{"compound": "Cr2Os6C", "space_group": "P-3m1", "method": "r²SCAN", "volume [Å³ per atom]": 12.6}
{"compound": "ordered BeSe0.8S0.2", "space_group": "#160", "method": "r²SCAN+rVV10", "volume [Å³ per atom]": 16.5}
{"compound": "EuTa2O6", "space_group": "#62", "method": "r²SCAN", "volume [Å³ per atom]": 13.0, "measured": "volume 13.12 Å³/atom (diffraction)"}
{"compound": "NiPtO2", "space_group": "R-3m", "method": "r²SCAN+U", "volume [Å³ per atom]": 10.8}
{"compound": "PtGeSe", "space_group": "#29", "method": "r²SCAN+rVV10", "volume [Å³ per atom]": 18.4, "measured": "volume 18.24 Å³/atom (diffraction)"}
{"compound": "TaVTc2", "space_group": "Fm-3m", "method": "r²SCAN", "volume [Å³ per atom]": 14.8}
{"compound": "SrGe7N10", "space_group": "#7", "method": "HSE", "volume [Å³ per atom]": 13.9}
{"compound": "NdScCr2B8", "space_group": "Amm2", "method": "r²SCAN", "volume [Å³ per atom]": 9.8}
{"compound": "AlSi4C4N", "space_group": "#160", "method": "r²SCAN+rVV10", "volume [Å³ per atom]": 10.3}
{"compound": "2H-MoS2", "method": "rev-vdW-DF2", "volume [Å³ per atom]": 18.1, "measured": "volume 17.73 Å³/atom (diffraction)"}
{"compound": "ordered Hf1.5Zr0.5C", "space_group": "#166", "method": "r²SCAN", "volume [Å³ per atom]": 16.6}
{"compound": "GdAlNb2O6", "space_group": "#12", "method": "r²SCAN", "volume [Å³ per atom]": 12.5}